Simulation summary

formula  symmetry  case  method  remark  result  experimental value
Ca3Ag2AsP3  Cm  -  BEEF-vdW  -  formation energy per atom -0.66 eV per atom  -
tantalum niobium phosphide (TaNb5P6)  Amm2  -  PET-OMat-S (machine-learned potential)  -  isotropic shear modulus μ (Hill approximation) 119.3 GPa; VRH Young's modulus 295.4 GPa; polycrystalline Poisson's ratio ν (Hill average) 0.238; longitudinal wave velocity of the polycrystalline aggregate 6.981 km s⁻¹; polycrystalline shear wave velocity 4.093 km s⁻¹; Debye temperature (elastic) 534.5 K  -
RuPtNi4  C2/m  -  PBEsol  -  formation energy per atom 0.04 eV per atom  -
Mg-Ti-Pb compound Mg2TiPb  P4/mmm  on the lattice of Mg2TiHg  PBEsol+SOC  -  N(E) within ~0.2 eV of EF 0.599 states/eV per atom; ⟨vF⟩ 3.709 10⁵ m/s  -
nickel molybdenum fluoride (NiMoF6)  R-3  -  r2SCAN  -  calculated min. direct gap 0.638 eV  -
MnCoFe2  P4/mmm  +1.5% uniaxial strain along [001]  MS0  -  N(E) within ~0.2 eV of EF 0.658 states/eV per atom; ⟨vF⟩ 3.295 10⁵ m/s; spin polarization near EF -16.07 %; maximum site-projected spin moment 2.669 μB  -
SmIr3B  Pm-3m  +1.5% biaxial strain in the (001) plane, other dimensions held  PET-OMat-S (machine-learned potential)  -  energy relative to the unstrained structure 10.36 meV atom⁻¹; half-trace of the in-plane stress tensor (compression negative) 6.901 GPa  -
LaAu  R-3m  -  r2SCAN  -  incompressibility 59 GPa  -
ordered Sn0.5Ge0.5Sc2Se4  R3m  -  PBEsol  -  atomic volume 25.8 Å3/atom  -
Nb-W-Co compound NbW2Co4  I4mm  on the lattice of NbW2Mo4  PBEsol  -  N(E) within ~0.2 eV of EF 1.250 states/eV per atom; spin polarization near EF -15.73 %; maximum site-projected spin moment 1.668 μB  -
InTlF6  R-3  -  RPA@r²SCAN  doubtful: it includes the strain energy of another functional's geometry  formation energy per atom -2.25 eV per atom  -
Pt-Au-Zn compound Pt3AuZn4  P4/mmm  -  r2SCAN  -  N(E) within ~0.2 eV of EF 0.228 states/eV per atom  -
GaAlPAs  Pmm2  +2.25% biaxial strain in the (100) plane, other dimensions held  GW (G0W0@r²SCAN)  -  calculated min. direct gap 2.184 eV  -
calcium bismuth oxide (Ca5Bi2O2)  P4/mmm  +3.6% biaxial strain in the (001) plane  BLYP  -  atomic volume 26.7 Å3/atom  -
Fe2Si  P-3m1  +1% biaxial strain in the (0001) plane  PBEsol  -  net magnetization 0.67 μB per atom  -
barium vanadium nickel arsenide (BaVNiAs2)  I-4m2  spins parallel  PBEsol  -  net magnetization 0.20 μB per atom  -
perovskite CdTiO3  Pnma  +0.8% uniaxial strain along [001]  EV93  -  E_onset (α = 10 μm⁻¹) 2.720 eV; reflectivity R(λ = 589 nm) 24.07 %; refractive index n (λ = 589 nm) 2.927; k at 589 nm 0.000; refractive index n (λ = 193 nm) 1.869; k at 193 nm 1.299  -
iron bismuth oxide (FeBiO4)  I41md  -  HSE06  doubtful: a missing or small moment may come from starting with too little spin, or none  net magnetization 0.50 μB per atom  -
Ba2CaNbS6  C2/m  at 2 GPa  HSE06  -  N(E) within ~0.2 eV of EF 0.315 states/eV per atom  -
TiVSn2S8  P-3m1  -3.6% biaxial strain in the (0001) plane, other dimensions held  PBEsol+SOC  -  N(E) within ~0.4 eV of EF 0.289 states/eV per atom; maximum site-projected spin moment 1.079 μB; largest single-atom μ_orb (magnitude) 0.010 μB  -
LaMn2Si2C  P4/mmm  spins ferromagnetic  PBEsol  -  N(E) within ~0.4 eV of EF 0.714 states/eV per atom; spin polarization near EF -7.37 %; maximum site-projected spin moment 0.282 μB  -
chromium iron germanide (Cr3Fe3Ge2)  R32  -  PET-OMat-S (machine-learned potential)  -  wavenumber of the lowest-lying optical phonon at the Brillouin zone centre (negative if imaginary) 114.2 cm⁻¹  -
Sr2VNbO6  C2/m  spins alternating (001) planes  PBEsol  -  N(E) within ~0.4 eV of EF 0.266 states/eV per atom; maximum site-projected spin moment 1.087 μB  -
fergusonite LaNbO4  C2/c  -  r2SCAN  doubtful: the cell's symmetry or starting geometry may have kept it from a lower structure  atomic volume 14.2 Å3/atom  volume 13.95 Å³/atom (diffraction)